The (11-20) surface of CuPt-ordered Ga2AsSb (space group R3m) (4.2 Å film) was studied in PET-OMat-S (machine-learned potential), where its E_surf equals 0.37 J/m^2. When Sr3Fe2O5Br2 (I4/mmm) is measured, the ordered moment is 4.07 μB (for Fe, 2 K, neutron powder diffraction). Within PBE+D3(BJ), Sr3Fe2O5Br2 (space group I4/mmm) (remark: not the ground state) is found to have a D(E) averaged from about 0.4 eV below to about 0.4 eV above E_F of 0.340 states/eV per atom, a spin polarization around the Fermi energy of -24.17 % and a largest atomic spin magnetic moment of 2.946 μ_B.